When unstrained Hf2Ge (I4/mcm) is measured, the band gap is 0 eV (metallic, no gap).
Q: What does PBE+SOC give for Hf₂Ge in I4/mcm, tetragonal ((001) biaxial strain, ε = -0.75%)?
A: The calculated band gap is 0.00 eV.

When unstrained In (I4/mmm) is measured, the band gap is 0 eV (a metal, no gap).
Q: What does AM05 give for In in I4/mmm (+1% uniaxial strain along [100])?
A: The calculated band gap is 0.00 eV.